DFT results

Compound, Space group, Case, measured, Method, Result
triclinic As2 Ba1 Ca8 P4, P1, -, -, r2SCAN, bulk modulus 42 GPa
rock-salt ZrC, Fm-3m, -2% uniaxial strain along [111], "unstrained ZrC (Fm-3m): volume = 12.98 Å³/atom (298 K, diffraction)", rev-vdW-DF2, average volume per atom 12.8 A^3/atom
orthorhombic Cu1 Pd1 Rh1 Ti1, Pmmm, -, -, r2SCAN, bulk resistivity at room temperature 14.7 μΩ·cm
tetragonal Pd1 Rh1 Ta2, P4/mmm, -, -, PBEsol, density 15.22 g cm⁻³; mean distance to the closest neighbouring atom 2.771 Å; a-axis lattice constant 2.807 Å; c-axis lattice parameter 7.912 Å; mean Pd-site bond distance (CN = 12) 2.832 Å
cubic cadmium hexafluorozirconate, Fm-3m, -, -, r2SCAN, average volume per atom 18.9 A^3/atom
hexagonal antimony selenobromide, P63mc, lattice parameters set to SbSeCl values, "unstrained SbSeBr (Pnma): band gap = 1.92 eV (single crystal, photoconductivity spectrum)", r2SCANh, calculated band gap E_g 1.23 eV
rhombohedral Ba1 Cd1 Rh2, R-3m, -, -, PBEsol+DMFT, largest long-lived d-shell local moment in the paramagnetic state 0.114 μB; largest instantaneous d-shell moment m_inst 1.091 μB; quasiparticle mass renormalization 1.262
KReCl6, R-3, -, -, rev-vdW-DF2, total magnetic moment per atom 0.25 μB/atom